Simulation summary

AlGaNP in R3m, No. 160, neutral phosphorus vacancy (V_P), simulation box of 28 atoms by AM05 -> maximum atom-resolved spin moment 0.322 Bohr magnetons
TiVAl2O6 (titanium vanadium aluminum oxide) in R-3, No. 148 by PBEsol -> maximum atom-resolved spin moment 2.148 Bohr magnetons
GeSb2Se2Te2, phosphorus dopant on a tellurium site (P_Te) (3-fold site) in a sheet, 1/8 substitution by HSE06 -> maximum atom-resolved spin moment 0.169 Bohr magnetons
hexagonal diiron phosphide by r2SCAN -> maximum atom-resolved spin moment 2.430 Bohr magnetons [expt.: ordered moment = 0.92 μB (single crystal, for Fe, 77 K, polarized neutron diffraction at liquid-nitrogen temperature)]
CuCrS2 (copper chromium disulfide) in R3m, No. 160 by PBEsol -> maximum atom-resolved spin moment 2.817 Bohr magnetons [expt.: ordered moment = 2.37 μB (for Cr, by neutron diffraction)]
GeCrTe3 in R-3, sheet, 2 layers by r2SCAN -> maximum atom-resolved spin moment 3.298 Bohr magnetons
AgCrS2 in R3m, (11-20) surface, 3.5 Å film by PBE -> maximum atom-resolved spin moment 2.867 Bohr magnetons
Ni6GaSi (nickel gallium silicide) in P4/mmm, No. 123 by RPBE -> maximum atom-resolved spin moment 0.184 Bohr magnetons
MnZnCl4 (manganese zinc chloride) in C2/m, No. 12, nanosheet, 1 ML by r2SCAN+rVV10 -> maximum atom-resolved spin moment 4.461 Bohr magnetons
Cd2AsBr in R3m, No. 160, copper dopant on a cadmium site (Cu_Cd) (3-fold site), 1/14 substitution by HSE06 -> maximum atom-resolved spin moment 0.220 Bohr magnetons
CrAsBr in P3m1, sheet, 4 layers by LDA -> maximum atom-resolved spin moment 2.538 Bohr magnetons
FeSiO3 in C2/c, (001) surface, 9.9 Å film by r2SCAN+rVV10 -> maximum atom-resolved spin moment 3.453 Bohr magnetons
spherocobaltite (cobalt carbonate) by r2SCAN (remark: not the ground state) -> maximum atom-resolved spin moment 2.713 Bohr magnetons
Ni2HfTiO6 (nickel hafnium titanium oxide) in R3, No. 146, antimony dopant on a nickel site (Sb_Ni) (site 2 of 2), 1/8 substitution by PBE -> maximum atom-resolved spin moment 1.513 Bohr magnetons
NiClBr in R3m, No. 160 by r2SCAN -> maximum atom-resolved spin moment 1.530 Bohr magnetons
YNbO4 (yttrium niobate) in P2/c, No. 13, neutral interstitial hydrogen (H_i), simulation box of 24 atoms by PBE (remark: doubtful) -> maximum atom-resolved spin moment 0.282 Bohr magnetons